Calculated properties

Sr₂OBr₂ (Cmmm) by r2SCAN => ΔHf -2.6 eV/atom
ordered ZnS₀.₅Se₀.₅ (P3m1), [112̄0] axis strained uniaxially by +1.5% by Stillinger-Weber (force field) => atomic volume 21 Å³ per atom
AgLiTa₂O₆ (Cmmm), under an applied pressure of 12 GPa by PBE => lattice constant a 7.581 angstrom, b-axis length 7.636 angstrom, unit-cell edge length c 3.919 angstrom, mass density 8.384 g/cm3, mean nearest-neighbour (NN) spacing 2.052 angstrom, min. Ag–1NN distance 2.412 angstrom
HfSi₃O₈ (C2) by PBE (remark: doubtful) => hole eff. mass (directional harmonic avg.) 2.215 mₑ
LiCa₂LaTi₄O₁₂ (I4/mmm), under an applied pressure of 16 GPa by HSE06 => computed bandgap 3.6 eV
ScAl2 (Fd-3m), on the lattice of ScCo2 by PBEsol => Poisson's ratio (Voigt–Reuss–Hill average) 0.255, polycrystalline longitudinal sound velocity 10.79 km s⁻¹, shear sound speed (polycrystalline) 6.194 km s⁻¹, elastic Debye temperature θD 872.1 K
Cu₂AgF₃ (P3̄m1) by PBEsol => ΔHf -0.8 eV/atom
CsNiCl3-type caesium cadmium bromide by PBEsol => computed bandgap 2.9 eV [measured: optical gap = 4.1 eV (experimental value quoted from earlier work)]